GGA-PBEsol run on TiSiO4 in Pmc21 finished: unit-cell edge length a = 5.630 angstrom, lattice constant b = 7.632 angstrom, lattice parameter c = 5.229 angstrom, calculated density = 2.068 g/cc, average nearest-neighbor distance ⟨dNN⟩ = 1.683 angstrom, average bond length from Ti to its 4 closest atoms = 1.803 angstrom
r²SCAN run on MnP-type PdGe in Pnma finished: unit-cell edge length a = 5.753 angstrom, lattice constant b = 3.578 angstrom, lattice parameter c = 6.276 angstrom, calculated density = 9.205 g/cc, average nearest-neighbor distance ⟨dNN⟩ = 2.493 angstrom, separation of the closest pair of atoms = 2.493 angstrom [experimental value: a = 5.782, b = 3.481, c = 6.259 Å (diffraction, on the paper's own axes)]
GGA-PBE run on monoclinic ordered In0.5Ga1.5O3 in Cm, No. 8, lead-on-gallium substitution (Pb_Ga) (site 2 of 3), 11.1% Pb doping finished: unit-cell edge length a = 12.88 angstrom, lattice constant b = 3.223 angstrom, lattice parameter c = 6.196 angstrom, doped-site bond distance d_avg, averaged over the 4 nearest neighbours = 2.192 angstrom, relative change in volume per atom = 4.677 %
GGA-PBEsol run on orthorhombic Al1 Ga1 In2 Sb4 in Pmm2, No. 25, zinc-on-gallium substitution (Zn_Ga), substitution level 1/4 finished: unit-cell edge length a = 4.444 angstrom, lattice constant b = 8.927 angstrom, lattice parameter c = 6.351 angstrom, doped-site bond distance d_avg, averaged over the 4 nearest neighbours = 2.630 angstrom, relative change in volume per atom = -0.426 %
GGA-PBE run on As1 Ga1 In1 N1, (11-20)-oriented slab, ~8 Å thick, indexed on the ordered crystal's axes finished: unit-cell edge length a = 6.271 angstrom, lattice constant b = 6.594 angstrom, average nearest-neighbor distance ⟨dNN⟩ = 2.097 angstrom, thickness d from the bottommost to the topmost atom = 6.845 angstrom
PBE+D3(BJ) run on trigonal ordered InSe0.75S0.25 in P3m1, No. 156, aluminum-on-indium substitution (Al_In) (site 4 of 4), substitution level 1/16 finished: unit-cell edge length a = 3.977 angstrom, lattice parameter c = 16.47 angstrom, doped-site bond distance d_avg, averaged over the 4 nearest neighbours = 2.425 angstrom, relative change in volume per atom = -1.151 %
r²SCAN run on Na3BS3 in C2/c finished: unit-cell edge length a = 11.71 angstrom, lattice constant b = 6.604 angstrom, lattice parameter c = 8.327 angstrom, calculated density = 2.052 g/cc, average nearest-neighbor distance ⟨dNN⟩ = 2.243 angstrom, interaxial angle β in the conventional cell = 117.8 deg [experimental value: a = 11.853, b = 6.664, c = 8.406 Å (on the paper's own axes)]
GGA-PBE run on Mg2TiGeO6 in R3, Li substituting for Mg (site 1 of 2), 1 in 8 finished: unit-cell edge length a = 5.058 angstrom, lattice parameter c = 13.97 angstrom, doped-site bond distance d_avg, averaged over the 6 nearest neighbours = 2.194 angstrom, relative change in volume per atom = 0.186 %